Q: What does SCAN give for auricupride (AuCu₃)?
A: The formation energy is -0.1 eV per atom.
Experimentally, it has a formation enthalpy of -29 kJ/mol (320 K).

Q: What does DFT-r2SCAN give for the Sr-Y-Pt compound SrYPt₂ [No. 38]?
A: The resistivity at 300 K is 17 μΩ cm.

Task: estimate the DFT-HSE06 result for ScNbSn [P4/nmm].
Answer: volume 22 Å³ per atom

Task: estimate the DFT-r2SCAN result for NbSnS₂Se₂ [No. 164] (ε_biax = +1.2% in the (0001) plane).
Answer: density of states within about 0.2 eV of the Fermi level 0.375 states/eV per atom

Task: estimate the PET-MAD-S 1.6 (machine-learned potential) result for In₃Ga₂AlP₆ (indium gallium aluminum phosphide) [No. 156].
Answer: volume 23 Å³ per atom

Task: estimate the optB88-vdW result for Au₂InO₄ (gold indium oxide) [No. 88] (at the lattice parameters of Cu₂InO₄).
Answer: density of states within about 0.4 eV of the Fermi level 0.411 states/eV per atom

Q: What does DFT-HSE06 give for the Nb-Ir-Cu compound NbIr₂Cu [No. 139]?
A: The calculated band gap is 0.0 eV.

Task: estimate the optPBE-vdW result for Ir2InGa [P4/mmm].
Answer: density of states within about 0.2 eV of the Fermi level 0.359 states/eV per atom and mean Fermi velocity 6.933 10⁵ m/s

Q: What does DFT-r2SCAN give for MgV₂S₄ (magnesium vanadium sulfide) [No. 12] (remark: doubtful: a missing or small moment may come from starting with too little spin, or none)?
A: The formation energy is -1.3 eV per atom.

Q: What does PET-MAD-S 1.6 (machine-learned potential) give for the Ca-La-Zn compound CaLa₂Zn [No. 99] (remark: without LO-TO splitting)?
A: The highest zone-center phonon frequency is 152 cm⁻¹.

Task: estimate the rVV10 result for Mg₃Hf₂ZrO₉ (magnesium hafnium zirconium oxide) [No. 65] (remark: doubtful: it includes the strain energy of another functional's geometry).
Answer: formation energy -2.9 eV per atom

Task: estimate the DFT-PBEsol result for KAgF₂ (potassium silver fluoride) [No. 166].
Answer: static dielectric constant 4